First-principles data

GGA-PBE gives HfSiO₄ [P4̄m2] a volume of 10.4 Å³/atom. Measurements on HfSiO4 (I41/amd) find a volume of 10.73 Å³/atom (diffraction).

SevenNet-0 (machine-learned potential) predicts that Rb₃ScI₆ [Fm3̄m] has a volume of 52.2 Å³/atom.

GGA-PBEsol predicts that NdYAu₂Bi₄ [P4mm] has a density of states within about 0.2 eV of the Fermi level of 0.924 states/eV per atom, a spin polarisation near the Fermi level of 45.66 % and a largest spin moment on one atom of 3.100 μB.

GFN1-xTB (tight binding) gives BN [P6̄m2] (started as P-6m2) a shear modulus (Hill average) of 78.58 GPa, a Young's modulus (Hill average) of 195.0 GPa, an elastic constant C11 of 837.3 GPa, an elastic constant C12 of 238.7 GPa and an elastic constant C13 of 0.91 GPa. In experiments on BN (phase not stated), the Young's modulus is 82.7 GPa (ceramic, 294 K, 0 to 5% porosity). In experiments on BN (zincblende, F-43m), the shear modulus is 410 GPa (ceramic, resonance ultrasound spectroscopy with micromechanics correction).

PET-OMat-S (machine-learned potential) predicts that CoPt [Pm-3m] (at 4 GPa) has a volume of 13.3 Å³/atom. As measured, CoPt (P4/mmm) at ambient pressure has a volume of 13.34 Å³/atom (diffraction).

AM05 predicts that GeSi₃O₈ [C2] (+1.2% uniaxial strain along [010]) has a volume of 13.7 Å³/atom.

MACE-MPA-0 (machine-learned potential) predicts that FeCu₂PtNi₄ [P4mm] has a volume of 12.0 Å³/atom.

DFT-LDA predicts that InBP₂ [P4̄m2] (remark: without LO-TO splitting) has a highest zone-center phonon frequency of 650 cm-1.

GGA-PBE predicts that B2NP [P3m1] has a formation energy of -0.25 eV/atom.

DFT-LDA predicts that Ag2CuIn [P3m1] (at 5 GPa) (remark: doubtful) has a mean Fermi velocity of 9.021 10⁵ m/s.

PET-OMAD-S (machine-learned potential) gives alpha-NaS [P6̄2m] (remark: without LO-TO splitting) a highest zone-center phonon frequency of 463 cm-1. Measurements on NaS (P63/mmc) find a highest zone-centre phonon of 450 cm⁻¹ (powder, Raman).

r²SCAN gives wurtzite BeSe [P6₃mc] (-3% biaxial strain in the (0001) plane) a volume of 16.4 Å³/atom.

GGA-PBE gives Gd₃CeO₄ [Amm2] (at 15 GPa) a longest distance from Ce to its first shell of neighbours of 2.248 Å and a change in volume of -11.70 %.

MACE-MPA-0 (machine-learned potential) predicts that MgZnO₂ [R3̄m] (+1.6% biaxial strain in the (0001) plane) has a volume of 10.1 Å³/atom.

GGA-PBE predicts that GaYN₂ [Pmc2₁] has a lowest optical phonon at the zone centre (negative if imaginary) of 87.07 cm⁻¹.

DFT-LDA gives MgMn₆Sn₆ [P6/mmm] a net magnetic moment of 1.00 μB/atom.